First-principles data

formula, symmetry, system, measured, theory, remark, result
KSbS₂, C2/c, "(001) slab, 14.8 Å slab", -, PBE+D3(BJ), -, ionization potential 4.8 eV
IrPdSi₂, Pmn2₁, -, -, DFT (PBEsol), -, bulk modulus 208 GPa
MgO, -, "(001) slab, 8.4 Å slab", MgO (Fm-3m): electron affinity 1 eV, vdW-DF-cx, -, electron affinity 1.3 eV
Hf₃C₂N, C2/m, -, -, r2SCAN+rVV10, -, density of states within about 0.4 eV of the Fermi level 0.173 states/eV per atom
Zr2Sn2S3Se5, P1, "neutral Zr vacancy (next to 2 S and 4 Se), 24-atom cell", -, PBE+D3(BJ), -, mean outward shift of the defect site's first shell of neighbours -0.164 Å; largest shift of a host atom 1.263 Å
Ni₂AuIn₂, P3m1, "(112̄0) slab, 8.6 Å slab", -, DFT (PBEsol), -, work function 4.5 eV
3R-MoSe₂, -, "atomically thin sheet, 4-layer slab", "MoSe2 (3-layer polytype, R3m): optical gap 1.4 eV (nanostructure, 2 layers, 4 K, photoluminescence)", DFT-LDA, -, theoretical band gap 0.8 eV
Ag₂Al₅, R3̄m, "(112̄0) slab, 4.3 Å slab", -, DFT (PBEsol), -, work function 4.3 eV
Li₂SbNbO₆, Amm2, "(010) slab, 13.3 Å slab", -, DFT (PBEsol), -, theoretical smallest direct gap 1.694 eV
Ga₃P₂As, I4̄m2, -, -, PET-MAD-S 1.6 (machine-learned potential), -, formation energy -0.5 eV per atom
ordered HfSTe₀.₅Se₀.₅, Pm, -, -, MACE-MPA-0 (machine-learned potential), doubtful: it includes the strain energy of another functional's geometry, energy of mixing from HfSSe and HfSTe in the P21/m structure -1.265 meV/atom
CuAlCl4, P-42c, "Si substituting for Al, 1 in 4", -, DFT-LDA, -, net spin moment of the cell 1 μB; largest spin moment on one atom 0.483 μB
Co, Fm3̄m, "(001) slab, 3.5 Å slab", -, DFT (PBEsol), -, density of states within about 0.2 eV of the Fermi level 1.256 states/eV per atom; spin polarisation near the Fermi level -73.66 %; largest spin moment on one atom 1.772 μB
WMoCuAl₅, P4/mmm, "Cu_Al⁰ (next to 8 Al and 4 W), vs. pure elements, 32 atoms/cell", -, PET-OMAD-S (machine-learned potential), -, formation energy 0.4 eV
Ca₂HfRuO₆, I4/m, -, -, DFT (PBEsol), -, net magnetic moment 0.2 μB per atom
ordered NbWS₃.₅Se₀.₅, Pm, -, -, PBE+D3(BJ), -, formation energy -1.0 eV per atom
NiFe, R-3m, "(10-11) surface, 6.4 Å film", -, DFT (PBEsol), -, density of states within about 0.2 eV of the Fermi level 1.111 states/eV per atom; spin polarisation near the Fermi level -66.61 %; largest spin moment on one atom 2.771 μB
IrCoCuAl₃, P4mm, -, -, DFT (r2SCAN), -, density of states within about 0.4 eV of the Fermi level 0.227 states/eV per atom; spin polarisation near the Fermi level 2.78 %; largest spin moment on one atom 0.742 μB
Fe₃NiAu₄, P2/m, -, -, EAM (force field), -, shear modulus (Hill average) 39.28 GPa; Young's modulus (Hill average) 108.4 GPa; highest zone-centre vibration of the computed cell 209.1 cm⁻¹
VTiTaC3, I4mm, -, -, DFT (PBEsol), -, lattice constant a 3.046 Å; lattice constant c 12.85 Å; density 8.794 g/cm³; mean distance to the nearest neighbour 2.087 Å; shortest distance between two atoms 2.038 Å
CsCl-type KCl, -, "(110) slab, 13.6 Å slab", KCl (Fm-3m): electron affinity 0.4 eV, HSE06@PBE, -, electron affinity 1.1 eV
GaAl3N4, Cm, "Ge substituting for Ga (site 1 of 2), 1 in 4", -, DFT (r2SCAN), -, lattice constant a 10.13 Å; lattice constant b 6.275 Å; lattice constant c 7.422 Å; mean distance from the doped site to its 4 nearest neighbours 1.999 Å; change in volume per atom 1.220 %
GeIn₂Te₄, R3̄m, "atomically thin sheet, 2-layer slab", -, DFT (r2SCAN), -, work function 5.3 eV
Sn₂SiGe₃, Imm2, "(100) slab, 4.2 Å thick hydrogen-passivated film", -, DFT (PBE), doubtful: it includes the strain energy of another functional's geometry, surface energy relative to the bulk and H2 molecules 0.323 J/m²